Calculated properties

crystal  space group  case  lab value  theory  remark  result
InGaPAs  Pmm2  -  -  MACE-MPA-0 (machine-learned potential)  -  lowest ω_opt(Γ) (< 0 if imaginary) 72.09 1/cm
Li₂PdH₄  I4/mmm  -  -  PBEsol  -  lattice parameter along the a axis 4.767 Å; length of lattice vector c 5.565 Å; ρ_calc 3.265 g/cm3; mean nearest-neighbor separation 1.796 Å
AgIn  C2/m  +3% biaxial strain in the (001) plane  -  r2SCAN  -  volume per atom 22 A^3/atom
PtSn₄  Ccce  +3% uniaxial strain along [001]  unstrained PtSn4 (Ccce): volume 23.39 Å³/atom (diffraction)  r2SCAN  -  volume per atom 24 A^3/atom
SnSi3C4  P-43m  -3.6% uniaxial strain along [111]  -  PBEsol  -  volume per atom 11 A^3/atom
Li₂Au  I4/mcm  -  -  LDA  -  ρ_calc 7.004 g/cm3; mean nearest-neighbor separation 2.630 Å; lattice parameter along the a axis 6.113 Å; length of lattice vector c 5.351 Å; Li-site bond length averaged over the 15 nearest neighbours 3.060 Å
ZrV2N3  I4/mmm  -  -  PBE  -  volume per atom 10 A^3/atom
SrBiCuS3  Cmcm  -  -  MACE-MPA-0 (machine-learned potential)  -  E_f -0.9 eV per atom
GaN  P6̄m2  at 10 GPa  GaN (P63mc) at ambient pressure: volume 11.52 Å³/atom (diffraction)  PBEsol  -  volume per atom 9 A^3/atom
MgZn₂O₃  R3  +2.4% biaxial strain in the (0001) plane  MgZn2O3 (alloy, P63mc): band gap 3.99 eV (film, optical transmission)  HSE06@PBE  -  theoretical smallest direct gap 3.240 eV
zinc-blende CuCl  F4̄3m  +2% uniaxial strain along [001]  unstrained CuCl (F-43m): highest zone-centre phonon 166 cm⁻¹ (4.2 K, inelastic neutron scattering)  MACE-MPA-0 (machine-learned potential)  without LO-TO splitting  top zone-centre optical mode 146 1/cm
Sn  Pm3̄m  -  Sn (β (white), I41/amd): density 7290 kg/m³ (293 K)  PBE  -  ρ_calc 6.718 g/cm3; mean nearest-neighbor separation 3.084 Å; lattice parameter along the a axis 3.084 Å; Sn-site bond length averaged over the 6 nearest neighbours 3.084 Å